{"formula": "Sn3WS2Se3", "sg": "P3m1, trigonal", "xc": "r²SCAN+rVV10", "volume [Å³ per atom]": 24.1}
{"formula": "WInO4", "sg": "C2/m", "xc": "PBEsol", "volume [Å³ per atom]": 11.9}
{"formula": "YMoB4", "sg": "P6/mmm, hexagonal", "observed": "YMoB4 (Pbam): volume 10.51 Å³/atom (diffraction)", "xc": "MS1", "volume [Å³ per atom]": 10.0}
{"formula": "Sr2ZrTiO6", "sg": "Pm, monoclinic", "xc": "HSE06", "volume [Å³ per atom]": 17.5}
{"formula": "Ti7NbC4", "sg": "R3m, rhombohedral", "xc": "optB88-vdW", "volume [Å³ per atom]": 13.4}
{"formula": "TiPtAu", "sg": "P4/nmm, tetragonal", "xc": "HSE06", "volume [Å³ per atom]": 16.1}
{"formula": "AgAuCu2Sn8", "sg": "I4/mmm, tetragonal", "xc": "r²SCAN", "volume [Å³ per atom]": 23.8}
{"formula": "chalcopyrite ZnGeSb2", "case": "ε_biax = -3% in the (001) plane", "xc": "LDA", "volume [Å³ per atom]": 26.4}
{"formula": "KAsS2", "sg": "P-3m1", "xc": "PBEsol", "volume [Å³ per atom]": 22.6}
{"formula": "Ca2Rh3As", "sg": "R-3m", "xc": "PBEsol", "volume [Å³ per atom]": 17.1}
{"formula": "Zr3Ir2PdAl3", "sg": "P-62m", "xc": "HSE06", "volume [Å³ per atom]": 17.3}
{"formula": "Na2Li2SnO4", "sg": "C2/m, monoclinic", "xc": "r²SCAN", "volume [Å³ per atom]": 11.8}
{"formula": "Sn4PbS2Se3", "sg": "Imm2, orthorhombic", "case": "external pressure of 2 GPa", "xc": "PET-OMat-S (machine-learned potential)", "volume [Å³ per atom]": 26.1}
{"formula": "AgCuAl2O4", "sg": "P-6m2, hexagonal", "xc": "r²SCAN", "volume [Å³ per atom]": 10.5}
{"formula": "Ta6AgPd3", "sg": "Amm2, orthorhombic", "xc": "HSE06", "volume [Å³ per atom]": 16.9}
{"formula": "LuCuSi", "sg": "P63mc", "observed": "LuCuSi (P63/mmc): volume 17.33 Å³/atom (diffraction)", "xc": "r²SCAN", "volume [Å³ per atom]": 17.1}
{"formula": "Ge3Si5", "sg": "R3m, rhombohedral", "case": "+0.8% uniaxial strain parallel to [0001]", "xc": "HSE06", "volume [Å³ per atom]": 21.2}
{"formula": "Cu2SiS3", "sg": "Cmc21, orthorhombic", "case": "ε_biax = -2% in the (001) plane", "xc": "PBEsol", "volume [Å³ per atom]": 16.6}
{"formula": "V3SnC2", "sg": "P63/mmc", "xc": "MS0", "volume [Å³ per atom]": 11.7}
{"formula": "infinite-layer SrCuO2", "sg": "P4/mmm, tetragonal", "xc": "OFR2", "volume [Å³ per atom]": 13.1}
{"formula": "RbCrS2", "sg": "R3m, rhombohedral", "case": "ε_biax = -1% in the (10-10) plane", "xc": "PBEsol0", "volume [Å³ per atom]": 20.6}
{"formula": "NbGaBr6", "sg": "R-3, rhombohedral", "xc": "TM", "volume [Å³ per atom]": 29.5}
{"formula": "CaZn3SeTe3", "sg": "R3m, rhombohedral", "case": "external pressure of 6 GPa", "xc": "optB86b-vdW", "volume [Å³ per atom]": 27.2}
{"formula": "WH", "sg": "P63/mmc", "case": "-1.5% biaxial strain in the (0001) plane", "xc": "HISS+SOC", "volume [Å³ per atom]": 8.5}
{"formula": "Sr2RuAlO6", "sg": "Fm-3m, cubic", "case": "ε_biax = +1.5% in the (001) plane", "xc": "PBEsol", "remark": "not the ground state", "volume [Å³ per atom]": 11.5}
{"formula": "Zn4SSe2Te", "sg": "R3m, rhombohedral", "xc": "PET-OMat-S (machine-learned potential)", "volume [Å³ per atom]": 24.2}
{"formula": "Ca2Ru", "sg": "Fm-3m, cubic", "xc": "HSE06", "volume [Å³ per atom]": 26.9}
{"formula": "CaInLaGa", "sg": "F-43m, cubic", "xc": "LAK", "volume [Å³ per atom]": 29.4}
{"formula": "Nb8MoW", "sg": "P-1", "xc": "r²SCAN", "volume [Å³ per atom]": 17.5}
{"formula": "Li2AgAsS4", "sg": "I-42m, tetragonal", "xc": "PBEsol", "volume [Å³ per atom]": 20.3}
{"formula": "MgAl2O4 spinel", "case": "ε_biax = -1.6% in the (111) plane", "observed": "unstrained MgAl2O4 (Fd-3m): volume 9.42 Å³/atom (diffraction)", "xc": "PET-MAD-S 1.6+D3(BJ) (machine-learned potential)", "volume [Å³ per atom]": 9.1}
{"formula": "AsCu3", "sg": "Pm-3m, cubic", "case": "external pressure of 3 GPa", "observed": "AsCu3 (P-3c1) at ambient pressure: volume 13.48 Å³/atom (diffraction)", "xc": "HSE06", "volume [Å³ per atom]": 12.8}